C2H12N2O7P2 (P-1): calculated and measured properties

### Volume
| source | value | notes |
|---|---|---|
| r²SCAN+rVV10 | 8.59 Å³/atom | calculated |
| lab | 8.93 Å³/atom | diffraction |